Compound & Space group & Case & measured & Method & Mean atomic volume [A^3/atom] \\
\hline
ordered AlP$_{0.5}$Sb$_{0.5}$ & Pmc2$_1$ & - & - & r2SCAN & 24.6 \\
Ti$_4$Rh$_3$Au$_5$ & C2/m & - & - & HSE06 & 15.7 \\
La$_2$RhSe & P4/mmm & - & - & mBEEF & 27.2 \\
Mo$_2$PtRh & Cmmm & - & - & HISS & 14.4 \\
orthorhombic PdBaSiGe2 & Fmm2 & - & - & SevenNet-0 (machine-learned potential) & 21.5 \\
MgSc2Pd3 & P4/mmm & +2.4% uniaxial strain along [110] & - & HSE06 & 17.5 \\
NaAgCdSiO$_4$ & I$\bar{4}$ & - & - & HSE06 & 13.9 \\
Cu$_3$Sn & P6$_3$/mmc & -1% (0001) biaxial strain & unstrained Cu3Sn (Cmcm): volume 14.29 Å³/atom (293 K, diffraction) & r2SCAN+SOC & 13.9 \\
tetragonal scheelite BiVO$_4$ & - & - & BiVO4 (Pbcn): volume 13.51 Å³/atom (diffraction) & LDA & 12.2 \\
AgScO$_2$ & P6$_3$/mmc & - & - & PBEsol & 13.5 \\
MgB$_2$Se$_3$S & Cm & - & - & PBEsol & 19.0 \\
Cu$_2$PbTe$_3$ & Cm & - & - & r2SCAN & 29.8 \\
HfIrCu & Cmcm & - & - & r2SCAN & 16.1 \\
In$_3$Ga$_3$S$_3$TeSe$_2$ & P31m & - & - & rVV10 & 27.5 \\
ordered Ga$_{1.5}$Al$_{0.5}$NAs & Fmm2 & - & - & r2SCAN+D3(BJ) & 16.0 \\
TaW2Mo & C2/m & - & - & r2SCAN+rVV10+SOC & 16.1 \\
TaSn & I4/mmm & - & - & rev-vdW-DF2 & 23.3 \\
ordered PtSe$_{0.5}$S$_{0.5}$ & Fmmm & uniaxial strain ε = -2.25% along [100] & - & PBEsol & 19.5 \\
GaAl3N4 & Pm & - & - & PBEsol & 10.7 \\
Y3SbAsSe & C2 & - & - & PET-OMat-S (machine-learned potential) & 26.3 \\
ScVO$_4$ & P2/c & at 6 gigapascals & ScVO4 (I41/amd) at ambient pressure: volume 11.79 Å³/atom (296 K, diffraction) & r2SCAN & 9.8 \\
CdHg3Se2STe & Cm & - & - & Stillinger-Weber (force field) & 28.6 \\
Cs$_2$BaMnBr$_6$ & P$\bar{3}$m1 & - & - & MACE-MPA-0 (machine-learned potential) & 43.4 \\
SrPdAlSi$_2$ & I$\bar{4}$m2 & - & - & PBEsol & 18.2 \\
NaNbO$_2$ & P6$_3$/mmc & - & volume 11.01 Å³/atom (diffraction) & r2SCAN & 10.9 \\
Sr2PtO4 & Cmmm & - & - & PBEsol & 16.6 \\
Nb3Rh & Fm-3m & - & Nb3Rh (Pm-3n): volume 16.73 Å³/atom (diffraction) & HISS & 16.4 \\
Ni3In & P63/mmc & -2.4% uniaxial strain along [1-100] & - & PET-OMat-S (machine-learned potential) & 12.9 \\
Hg$_3$S$_2$Se & Imm2 & - & - & HISS & 26.5 \\
RuAuZn$_2$ & P4/mmm & - & - & vdW-DF3-opt1 & 14.2 \\
BaSr$_2$In$_3$Sn$_3$H$_3$ & R3 & - & - & r2SCAN & 25.5 \\
ordered SrGa$_{1.5}$Al$_{0.5}$ & Cm & - & - & PBEsol & 23.0 \\